Cr₄AlTe₈ [F-43m, No. 216] by PBEsol => magnetic moment 0.85 μ_B/atom
Co₂Ag₃Cu (11-20) [P3m1, No. 156], thickness t = 5.4 Å by PBEsol => magnetic moment 0.58 μ_B/atom
quaternary Heusler MnRhCoSn by HSE06 => magnetic moment 1.35 μ_B/atom [experiment: saturation moment per atom = 1.208 μB (5 K, SQUID magnetometry)]
Li₂TlMnBr₆ (100) [P-1, No. 2], thickness t = 20.8 Å by HSE06 => magnetic moment 0.40 μ_B/atom
EuCd₂Sb₂ [P-3m1, No. 164] by MS-B86bl => magnetic moment 1.40 μ_B/atom [experiment: saturation moment per atom = 1.4 μB (trigonal, single crystal, in a saturating field, 2 K, isothermal magnetisation)]
Co₂PtNi₃ [Amm2, No. 38] by PBEsol+SOC => magnetic moment 0.96 μ_B/atom
Gadox (Gd₂O₂S), (10-11) facet, thickness t = 8.9 Å by PBEsol => magnetic moment 2.80 μ_B/atom
CoPt, (001) slab, about 7 Å thick, with rhodium in place of the outermost platinum by r2SCAN (remark: doubtful) => magnetic moment 1.54 μ_B/atom
TaMnRh₆ [P4/mmm, No. 123] by BEEF-vdW => magnetic moment 0.42 μ_B/atom
Fe₂Co₃Ni₃ [P-1, No. 2] by PBEsol => magnetic moment 1.45 μ_B/atom
CaFeO₂ [P4/mmm, No. 123] by PBEsol => magnetic moment 1.00 μ_B/atom
NbCo₂ (10-10) [P6₃/mmc, No. 194], thickness t = 12.2 Å by HSE06 => magnetic moment 1.36 μ_B/atom
La2NiTiO6 [R-3], (11-20) surface, 11.1 Å film by HSE06 (remark: not the ground state) => magnetic moment 0.20 μ_B/atom
Pt₇Ni₂, (11-20) slab, ~7 Å slab cut parallel to {211} of the cubic parent structure, with Ir occupying the outermost Pt sites by HSE06 => magnetic moment 0.50 μ_B/atom
Ta₂Mn₃Si (10-10) [P6₃/mmc, No. 194], thickness t = 12.5 Å by PBEsol => magnetic moment 0.58 μ_B/atom
VPd₅ (010) [Cmmm, No. 65], thickness t = 22.8 Å by PBEsol => magnetic moment 0.07 μ_B/atom